r2SCAN gives CsCl-type YZn ((111)-plane biaxial strain: +1%) (remark: without LO-TO splitting) a highest zone-center phonon frequency of 150 cm⁻¹.
PBEsol predicts that Zr5CN4 in R-3m, No. 166 ((10-10)-plane biaxial strain: +0.8%) has a lattice constant a of 3.231 Å, a lattice constant c of 39.88 Å, a density of 7.191 g/cm³, a mean distance to the nearest neighbour of 2.280 Å, a shortest distance from C to its first shell of neighbours of 2.289 Å and a longest distance from C to its first shell of neighbours of 2.299 Å.
EAM (force field) predicts that FePdNi2 in P4/mmm, No. 123 has a volume of 12.3 Å³ per atom.
HSE03 predicts that Sn3GeSi2 in P3m1, No. 156 has a calculated band gap of 0.32 eV.
PBE gives Si2GeN4 in P21/m, No. 11 (uniaxial [010] strain of +2%) a hole mass (harmonic mean over directions) of 1.049 m_e.
PBEsol predicts that rhombohedral BiFeO3 in R3c (at 2.5 GPa) has a largest spin moment on one atom of 3.884 μB. As measured, BiFeO3 (perovskite, R3c) at ambient pressure has an ordered moment of 3.7 μB (for Fe, neutron diffraction).
PBEsol gives Ag2S in Fm-3m (at 4 GPa) a lattice constant a of 6.006 Å, a density of 7.598 g/cm³, a mean distance to the nearest neighbour of 2.601 Å and a mean distance from the Ag site to its 4 nearest neighbours of 2.601 Å. In experiments on Ag2S (high argentite, cubic, Fm-3m) at ambient pressure, a = 6.269 Å. In experiments on Ag2S (high-argentite, I, cubic, Fm-3m) at ambient pressure, the density is 6.68 g/cm³ (873 K, X-ray density).
PBE gives Co4Ag3Al7 in P3m1, No. 156 (with the lattice vectors of Co4Cu3Al7) a mean distance to the nearest neighbour of 2.461 Å and a mean distance from the Ag site to its 12 nearest neighbours of 2.743 Å.
revPBE gives Heusler Ni2VSn a net magnetic moment of 0.30 μB per atom.
MACE-MPA-0 (machine-learned potential) predicts that RuIn3 in P42/mnm, No. 136 ((001)-plane biaxial strain: +2.4%) has a volume of 23.3 Å³ per atom.
PET-MAD-S 1.6+D3(BJ) (machine-learned potential) gives AgBiF4 in R-3m, No. 166 a volume of 15.3 Å³ per atom.
r2SCAN gives AlBN2 in P3m1 a formation energy of -1.15 eV per atom.
r2SCAN+D3(BJ) gives Sn2HfS6 in P-3m1, No. 164 ((0001)-plane biaxial strain: -2%) a lattice constant a of 3.572 Å, a lattice constant c of 17.96 Å, a density of 5.088 g/cm³, a mean distance to the nearest neighbour of 2.538 Å, a shortest distance from Hf to its first shell of neighbours of 2.524 Å and a longest distance from Hf to its first shell of neighbours of 2.524 Å.
PBE gives Ba2AlNbO6 in Fm-3m, No. 225 (remark: doubtful) a mean electron effective mass of 1.01 electron masses.
vdW-DF-C09 gives CaHfPt2 in Amm2, No. 38 (with the lattice vectors of BaHfPt2) (remark: doubtful: it relaxed to a cell whose proportions differ from the given one's by over 8%) a calculated band gap of 0.00 eV.
PET-OMat-S+D3(BJ) (machine-learned potential) gives Na2PtH6 in Fm-3m, No. 225 ((001)-plane biaxial strain: +2%) an energy relative to the unstrained cell of 1.292 meV/atom and a mean in-plane stress, positive in tension of 0.995 GPa.
PBEsol gives Li2Mn2CoO8 in C2/m (remark: doubtful) a net magnetic moment of 0.23 μB per atom.
r2SCAN gives a nanosheet of Mo4SSeTe6 (biaxial strain ε∥ = -3%) a density of states within about 0.2 eV of the Fermi level of 0.270 states/eV per atom.
SevenNet-l3i5 (machine-learned potential) predicts that C14 TaCr2 (at a pressure of 5 GPa) (remark: without LO-TO splitting) has a highest zone-center phonon frequency of 355 cm⁻¹.
PBEsol predicts that Cd6Se5Te in P3m1 has a volume of 29.1 Å³ per atom.
PBE gives L12 Ni3Pt in Pm-3m a lattice constant a of 3.654 Å, a density of 12.63 g/cm³, a mean distance to the nearest neighbour of 2.584 Å, a shortest distance from Ni to its first shell of neighbours of 2.584 Å and a longest distance from Ni to its first shell of neighbours of 2.584 Å. Measurements on it find a = 3.67 Å (cP4).
r2SCAN gives Ta2Nb2CN3 in I4/mmm (at 5 GPa) a density of states within about 0.2 eV of the Fermi level of 0.441 states/eV per atom.
rigid-ion Morse (force field) gives MgZnO2 in P3m1, No. 156 (P3m1 atomic arrangement with 25% mixed pairs) a volume of 11.8 Å³ per atom.
PBE predicts that Ta2NbPS10 in Pmm2, No. 25 (at a pressure of 1.5 GPa) (remark: doubtful: the cells may differ in a second way, such as a distortion that only some of them made, so their differences needn't come from the stated change) has a density of states within about 0.4 eV of the Fermi level of 0.393 states/eV per atom.
PBEsol predicts that Fe2PdNi in P4/mmm, No. 123 has a volume of 12.0 Å³ per atom.
PBEsol predicts that FeB2N3 in R32, No. 155 (alternating spin-up and spin-down (10-10) planes) has a volume of 8.7 Å³ per atom.
PET-OMAD-S (machine-learned potential) gives Ga3AlPAs3 in Amm2, No. 38 (uniaxial [010] strain of -1.6%) an energy relative to the unstrained cell of 1.830 meV/atom and a uniaxial stress, positive in tension of -1.673 GPa.
PBE predicts that Cs2AgSbCl6 in P4/mmm, No. 123 has a volume of 33.1 Å³ per atom. Experiment gives Cs2AgSbCl6 (Fm-3m) a volume of 30.32 Å³/atom (213 K, diffraction).
PBEsol predicts that Li3SbTe3S in R3m, No. 160 (remark: without LO-TO splitting) has a highest zone-center phonon frequency of 401 cm⁻¹.
PBE+U predicts that Ag3MnAs2O8 in C2/c, No. 15 has a volume of 13.6 Å³ per atom.
PET-OMAD-S (machine-learned potential) gives AuCu3Sn4 in C2/m, No. 12 a lowest optical phonon at the zone centre (negative if imaginary) of 50.66 cm⁻¹.
PBE+U predicts that Mg3NiRhO6 in R-3c, No. 167 has a net magnetic moment of 0.09 μB per atom.